How well do first-principles methods describe Re2O4Cl5 (P1)?

### Volume
| source | value | notes |
|---|---|---|
| rev-vdW-DF2 | 21.83 Å³/atom | calculated |
| r2SCAN+rVV10 | 21.3 Å³/atom | calculated |
| expt. | 22.82 Å³/atom | diffraction |